HSE06 predicts that K4NaCl5 [R-3m] has a calculated direct gap E_g^dir of 6.51 eV.

HSE06 gives NaAl3Si3O11 [P21/c] a calculated direct gap E_g^dir of 5.24 eV.

HSE06 predicts that BeSiP₂ [I4̄2d] has a calculated direct gap E_g^dir of 1.87 eV.

HSE06 gives Ca3PN [Pm-3m] a calculated direct gap E_g^dir of 1.61 eV.

HSE06 gives β-SnB₄O₇ a calculated direct gap E_g^dir of 5.45 eV.

HSE06 predicts that ZnTiF₆ [Fm3̄m] has a calculated direct gap E_g^dir of 6.67 eV.

HSE06 gives α-NaAlO₂ [R3̄m] a calculated direct gap E_g^dir of 6.86 eV.

HSE06 predicts that sulvanite-type Cu3VTe4 [P-43m] has a calculated direct gap E_g^dir of 1.34 eV and a calculated band gap with SOC of 0.99 eV.

HSE06 gives Ca₃Si₈P₁₄ [P2₁/c] a calculated direct gap E_g^dir of 1.94 eV.

HSE06 gives CuInTeS [Cc] a calculated direct gap E_g^dir of 1.11 eV, a mass per unit volume of 5.46 g/cm³ and an E_hull (compound itself excluded from the hull) of 27 meV atom⁻¹.

r²SCAN+rVV10 gives GeAs₂Te₄ [R3̄m] (nonmagnetic calculation) a calculated direct gap E_g^dir of 0.48 eV.

HSE06 gives CaPbTi₂O₆ [Amm2] a calculated direct gap E_g^dir of 3.71 eV.

HSE06 gives LiGe₂N₃ [Cmc2₁] a calculated direct gap E_g^dir of 4.38 eV. In experiments on LiGe2N3 (Cmc21), the band gap is 4.16 eV.

HSE06 predicts that BaCoTeO₆ [P312] has a calculated direct gap E_g^dir of 3.19 eV, a mass per unit volume of 5.43 g/cm³ and an E_hull (compound itself excluded from the hull) of 48 meV atom⁻¹.

HSE06 gives LaMg3(CN2)2F5 [Cm] a calculated direct gap E_g^dir of 4.93 eV, a mass per unit volume of 3.50 g/cm³ and an E_hull (compound itself excluded from the hull) of 123 meV atom⁻¹.

HSE06 gives TiVO₄ [C222₁] a calculated direct gap E_g^dir of 2.21 eV, a mass per unit volume of 4.05 g/cm³ and an E_hull (compound itself excluded from the hull) of 29 meV atom⁻¹.